Computed values

1. CmCl3 (P63/m), +1.2% shear, axes [11-20] and [1-100]: r2SCANh calculated E_g 5.32 eV
2. AgNi8In3 (R3m), (10-10) biaxial strain, ε = +1.5%: r²SCAN calculated E_g 0.00 eV
3. KAsSeTe (R3m): vdW-DF3-opt2 calculated E_g 0.82 eV
4. Ga2Al2B3N7 (R3m): PBEsol calculated E_g 2.55 eV
5. SrAl2O4 (P21): revM11 calculated E_g 11.40 eV; vs measured: band gap 6.5 eV
6. NbPt4Se8Te2 (P3m1), (0001) biaxial strain, ε = +1.6%: LDA calculated E_g 0.00 eV
7. TaNbO5 (Pm): HSE06@PBE calculated E_g 3.64 eV
8. ordered CaS0.8Se0.2 (C2/m): HSE06 calculated E_g 3.26 eV
9. Cd4SnSe5 (R-3m): WC calculated E_g 0.00 eV
10. MgPb3Se2Te2 (Cmmm): BEEF-vdW calculated E_g 0.56 eV
11. ordered Sc0.5In0.5N (P3m1), uniaxial [0001] strain of -3.6%, laterally clamped: HSE06 calculated E_g 1.89 eV
12. Ga4Al3SbAs6 (R3m): HSE06 calculated E_g 0.75 eV
13. BeCd3TeSe3 (R3m): PBE0-1/3 calculated E_g 3.02 eV
14. BaSr2Ag4 (Immm): HISS calculated E_g 0.00 eV
15. ilmenite-type ZnTiO3 (R-3), +3% biaxial strain in the (0001) plane: TM calculated E_g 3.19 eV; vs measured: unstrained ZnTiO3 (R-3): band gap 3.1 eV
16. Hf3PtSe7Te (P3m1): LDA calculated E_g 0.00 eV
17. C20H14N4 (P-1), 1.5 GPa: CAM-B3LYP calculated E_g 5.22 eV
18. K2SnF6 (Fm-3m): HSE06 calculated E_g 7.85 eV
19. MnTiCu (P4/nmm): PBEsol calculated E_g 0.00 eV
20. CsTiI3 (P63/mmc): PBEsol calculated E_g 0.00 eV
21. Hf5ZrMnMg5 (Imm2), at the lattice parameters of Hf5ZrMnZn5: r²SCAN calculated E_g 0.00 eV
22. V5W2Cr (I4/mmm), at 12 GPa: r²SCAN calculated E_g 0.00 eV
23. Mg2PbCl6 (P-31m), (0001) biaxial strain, ε = +3%: RS-DDH calculated E_g 6.12 eV
24. Mg4Pb (P-3m1): LDA calculated E_g 0.00 eV